{"compound": "AsNbSi", "space_group": "P4/nmm, No. 129", "system": "(100) slab, 8.8 Å thick film", "method": "DFT-PBE", "surface energy per unit area [J/m2]": 1.84}
{"compound": "keatite (silica)", "space_group": "P43212, No. 96", "method": "MACE-MPA-0 (machine-learned potential)", "cell volume per atom [A^3/atom]": 14.5, "experiment": "volume 13.22 Å³/atom (293 K, diffraction)"}